monoclinic TiAl3 (titanium trialuminide) (C2/m) by PBEsol (remark: doubtful: it relaxed to a cell whose proportions differ from the given one's by over 8%) → density of states N(E) averaged over approximately EF ± 0.4 eV 0.561 states/eV per atom
Pb2SnSe3 (Cmmm), (010) surface, 9.1 Å film by SCAN+rVV10 → computed band gap 0.42 eV; vs experiment: Pb2SnSe3 (alloy, Fm-3m): band gap = 0.1 eV (film, doped, 2 K, infrared Landau-level magneto-spectroscopy)
hexagonal LiCaSn(11-20) surface (P-6m2), t_film = 4.9 Å by WC (remark: doubtful: it includes the strain energy of another functional's geometry) → surface energy per unit area 0.80 J/m²
Sr2AuZn4Sn3 (P-4m2) by OFR2 → density of states N(E) averaged over approximately EF ± 0.4 eV 0.339 states/eV per atom
rhombohedral ScSbNi2O6 (R3), Ge at the Ni position (site 2 of 2), 1 out of 8 by HSE06 → computed largest gap near EF 2.874 eV, computed energy of the lowest unoccupied state relative to the highest occupied state 2.874 eV, net μ_spin per cell 2 μ_B, highest spin magnetic moment among all atomic sites 1.707 μ_B
Au2Cu2SnSb (I4mm), (100) surface, 8.3 Å film by PET-MAD-S 1.6 (machine-learned potential) → surface energy per unit area 0.82 J/m²
monoclinic Ta2WMo6(001) surface (C2/m), t_film = 9.8 Å by PET-OMAD-S (machine-learned potential) → surface energy per unit area 3.31 J/m²
orthorhombic Ga6NP5 (C222), neutral vacancy on the Ga sublattice (next to 1 N), pure-element reservoirs, 24-atom supercell by PBEsol → formation energy 3.85 eV
monoclinic Fe2Pd8Al(100) surface (C2/m), t_film = 19.8 Å by PBEsol → computed band gap 0.00 eV
Pb5SnS6 (P2/m), (110) surface, 3.6 Å film by PBEsol → conduction band minimum below the vacuum level 3.72 eV
tetragonal TaPd6Al (P4/mmm), neutral vacancy on the Ta sublattice, pure-element reservoirs, 32-atom supercell by LDA (remark: doubtful: it includes the strain energy of another functional's geometry) → formation energy 3.63 eV
HfNi2Si2 (P4/nmm), Ti substituting for Hf, 1 in 8 by PBEsol → density of states N(E) averaged over approximately EF ± 0.4 eV 0.470 states/eV per atom
orthorhombic TaTiW4Re8 (Amm2) by r2SCAN → formation energy from the elements -0.02 eV/atom
rhombohedral Cd2AlBiO6 (R3) by GW (G0W0@HSE06) → computed energy of the lowest unoccupied state relative to the highest occupied state 2.454 eV
monoclinic MgHg3Zn2S6 (Cm), As at the S position (next to 2 Hg and 2 Zn), 1 out of 18 by r2SCAN+D3(BJ) → net μ_spin per cell 0.999 μ_B, highest spin magnetic moment among all atomic sites 0.205 μ_B
trigonal La3GeS2(11-20) surface (P-3m1), t_film = 8.5 Å by HSE06 → computed band gap 0.00 eV
monoclinic In4GaAlAs6 (Pm), neutral Al interstitial, pure-element reservoirs, 24-atom supercell by PBEsol (remark: doubtful) → formation energy 1.69 eV
monoclinic ordered PbS0.4Te0.6 (C2/m), Se at the Te position (site 1 of 2), 1 out of 9 by PBE0-1/3 → computed largest gap near EF 1.909 eV, computed energy of the lowest unoccupied state relative to the highest occupied state 1.909 eV
Zr2Ga (P63/mmc), (10-10) surface, 16.7 Å film by r2SCAN → computed band gap 0.00 eV; vs experiment: bulk Zr2Ga (C16, I4/mcm): band gap = 0 eV (a metal, no gap)
orthorhombic GeCu2O4 (Fddd), Mo at the Ge position, 1 out of 4 by BEEF-vdW → net μ_spin per cell 0.002 μ_B, highest spin magnetic moment among all atomic sites 0.472 μ_B
rhombohedral MnGa4 (R-3m), Cu at the Ga position, 1 out of 24 by HSE06 → density of states N(E) averaged over approximately EF ± 0.4 eV 0.230 states/eV per atom, net μ_spin per cell 0.000 μ_B, highest spin magnetic moment among all atomic sites 2.629 μ_B
tetragonal La2FeAlO6(100) surface (I4/m), t_film = 10.8 Å by HSE06 (remark: not the ground state) → conduction band minimum below the vacuum level 3.14 eV
SrRuSi2, (010) film, roughly 8 angstroms thick, using the ordered phase's crystallographic axes, outermost ruthenium atoms replaced by cobalt by r2SCAN → workfunction 3.28 eV
tetragonal Sr4BiTe2Br (I4/mmm), S at the Br position, 1 out of 4 by HSE06 (remark: doubtful: the run may have ended in a false, metastable or unconverged electronic or spin state) → computed largest gap near EF 1.645 eV, computed energy of the lowest unoccupied state relative to the highest occupied state 0.000 eV
orthorhombic ScIn3Bi2O4 (Amm2) by MACE-MPA-0 (machine-learned potential) (remark: doubtful: the cell and its end members may not have kept one structure) → mixing energy relative to Sc2BiO2 and In2BiO2 in the I4/mmm structure 24.72 meV/atom
orthorhombic MnAl (manganese aluminum) (Pmma), (100) slab, t_film = 14.9 Å by PBEsol → magnetization M 1.18 Bohr magnetons per atom
monoclinic RbLiZnO2 (C2/m) by PBEsol → formation energy from the elements -1.55 eV/atom
monoclinic SrAu3Sn2(001) surface (C2/m), t_film = 13.2 Å by HSE06 → computed band gap 0.00 eV
orthorhombic Fe3PtPd2 (Pmmm) by PBEsol → magnetization M 1.63 Bohr magnetons per atom
trigonal SrFeRuO6 (P312) by PBEsol (remark: doubtful) → formation energy from the elements -1.63 eV/atom
FeIr2Pt, (100) film, about 8 Å thick, with Mn for the outermost Fe by r2SCAN → workfunction 5.08 eV
monoclinic Pt3Ag2Cu2 (C2/m) by PBEsol → density of states N(E) averaged over approximately EF ± 0.4 eV 0.601 states/eV per atom